Compound  Space group  System  experiment  Method  Remark  Result
Y4HfN5  I4/m  -  -  r2SCAN  -  electronic DOS in a window of about ±0.2 eV centered on the Fermi energy 0.136 states/eV per atom
HfPdNi2Si4  Pm  -  -  LDA  doubtful: it includes the strain energy of another functional's geometry  ΔHf -0.54 eV atom⁻¹
D019 MoCo3  -  +0.5% biaxial strain parallel to (0001)  -  LDA  -  net magnetic moment μ 0.02 μB/atom
Ga2AlN2P  No. 156  pressure: 15 GPa  -  r2SCAN  -  calculated electronic band gap 0.00 eV
Ti2CGe MAX phase  No. 194  -  -  vdW-DF-cx  -  V/N 13.2 Å³/atom
Hf3TiP4  P-6m2  P-6m2 order with 0% unlike pairs  -  TM  doubtful: it includes the strain energy of another functional's geometry  energy relative to the ordered P3m1 structure 1.352 meV atom⁻¹
Ti4WCu3  No. 123  -  -  PBEsol+DMFT  -  maximum long-time d-shell magnetic moment in the paramagnetic phase 0.620 μ_B; instantaneous d-shell moment (maximum over sites) 1.753 μ_B; mass enhancement m*/m 1.441
W4Nb3ReSn4  No. 38  -  -  r2SCAN  -  electronic DOS in a window of about ±0.4 eV centered on the Fermi energy 0.514 states/eV per atom
ZrMnIrSn  No. 216  same cell size and shape as TiMnIrSn  -  r2SCAN  -  elastic stiffness coefficient c11 85.81 GPa; elastic stiffness coefficient c12 426.1 GPa; elastic stiffness coefficient c44 138.2 GPa
MgBeCd2Te4  No. 156  -  -  HLE17  -  hole effective mass (harmonic mean over directions) 0.447 m₀
W5TiNi2  No. 115  -  -  HSE06  -  electronic DOS in a window of about ±0.2 eV centered on the Fermi energy 0.686 states/eV per atom
Ge3Pb8C  No. 156  -  -  r2SCAN  -  V/N 33.0 Å³/atom
NaLi2AcBi2  No. 164  -  -  mBEEF  -  V/N 26.6 Å³/atom
Ba2AlTaO6  No. 225  -  -  HSE06  doubtful  hole effective mass (harmonic mean over directions) 1.184 m₀
Ca3Ga2O6  No. 139  [100] axis strained uniaxially by -2%  -  PBEsol  -  median optical transition energy 8.182 eV; E_strain 0.378 meV atom⁻¹; uniaxial stress (+ tensile, − compressive) -0.477 GPa
NbNO2F6  No. 12  pressure: 1 GPa  -  optPBE-vdW  -  V/N 13.3 Å³/atom
C18Br6  No. 43  pressure: 3 GPa  C18Br6 (Fdd2) at ambient pressure: volume = 19.28 Å³/atom (150 K, diffraction)  rVV10  -  V/N 16.6 Å³/atom
AcLaTl2Te3Se  No. 12  -1% biaxial strain parallel to (001)  -  PBEsol  -  conduction-band effective mass 0.64 m₀
USbBi  No. 129  -  -  PBEsol  -  electronic DOS in a window of about ±0.4 eV centered on the Fermi energy 2.249 states/eV per atom; maximum spin magnetic moment on a single atom 1.970 μ_B
Hf2N2O  No. 12  +2% biaxial strain parallel to (001)  -  PBEsol  -  hole effective mass (harmonic mean over directions) 0.877 m₀; E_strain 11.48 meV atom⁻¹; mean biaxial stress (tension positive) 7.872 GPa
YIn3Ge4O14  No. 166  -  -  LAK  -  hole effective mass (harmonic mean over directions) 1.532 m₀
Cs5CoSeO2  No. 123  -  -  HSE06  doubtful: it includes the strain energy of another functional's geometry  ΔHf -1.16 eV atom⁻¹
Zr2MnIr2RhAl2  No. 115  -  -  MACE-MPA-0 (machine-learned potential)  -  VRH shear modulus G 47.57 GPa; polycrystalline Young's modulus (Hill) 130.6 GPa; elastic stiffness coefficient c11 262.8 GPa; elastic stiffness coefficient c12 95.67 GPa; elastic stiffness coefficient c13 163.5 GPa; elastic stiffness coefficient c33 175.6 GPa
NbCoNO  No. 129  -  -  r2SCAN  -  ΔHf -0.78 eV atom⁻¹
Sr2AuSbO6  No. 12  -  -  HSEsol  -  conduction-band effective mass 2.82 m₀
SrBrCl  No. 65  -  -  r2SCAN  -  hole effective mass (harmonic mean over directions) 2.702 m₀
HfFeCd4  No. 216  -  -  HISS  not the ground state  maximum spin magnetic moment on a single atom 3.259 μ_B
Pd6Cu  No. 148  -  -  PBEsol  -  calculated electronic band gap 0.00 eV
Mg2Y3Sn  P-3m1  -  -  SevenNet-l3i5 (machine-learned potential)  -  ΔHf -0.38 eV atom⁻¹
WPd7  Fm-3m  -  -  EAM (force field)  without LO-TO splitting  top zone-centre optical mode 208 1/cm
ordered Zr0.5Hf0.5SeTe  No. 10  ε = +3% along [100], all other strain components zero  -  LDA  -  calculated electronic band gap 0.00 eV
Ga2YB2N5  No. 160  -  -  PBEsol  -  calculated electronic band gap 1.54 eV